Simulation summary

Formula; Space group; System; Method; Remark; Result; lab value
CaZnPH; P63mc, #186; -; r2SCAN; -; average electron effective mass 0.40 m₀; -
Ba3In2O6; I4/mmm; -2.4% biaxial strain in the (001) plane, other dimensions held; HSE06; doubtful; reflectivity R(λ = 589 nm) 11.34 %; -
K8NaLi3Sb4; Imm2, #44; -; TPSS; doubtful: it includes the strain energy of another functional's geometry; enthalpy of formation -0.48 eV atom⁻¹; -
AsSeCl; P21/m; -; rev-vdW-DF2; -; "a-axis lattice constant 6.064 angstrom; b-axis lattice constant 3.735 angstrom; c lattice constant 6.490 angstrom; theoretical density 4.278 g cm⁻³; average nearest-neighbor distance 2.616 angstrom; angle between the a and c axes of the conventional cell 91.00 deg"; -
Mo2Ag3Co3; Amm2, #38; -3% uniaxial strain along [010]; PBEsol; -; calculated E_gap 0.00 eV; -
Ag2HgSiS3Se; Cm, #8; -; PBEsol; -; "harmonic average of the effective mass of holes over crystal directions 0.916 m₀; Hill shear modulus 16.67 GPa; isotropic Young's modulus in the Voigt–Reuss–Hill (VRH) scheme 45.64 GPa; Hill-averaged Poisson ratio 0.369; longitudinal sound velocity v_l (polycrystalline) 3.741 km/s"; -
IrCo6; R-3m, #166; -; SevenNet-l3i5 (machine-learned potential); without LO-TO splitting; maximum zone-center phonon frequency (no LO-TO splitting) 273 cm⁻¹; -
B2 CuTi; Pm-3m, #221; -; r2SCAN; -; atomic volume 14.4 Å³ per atom; CuTi (P4/mmm): volume = 14.08 Å³/atom (diffraction)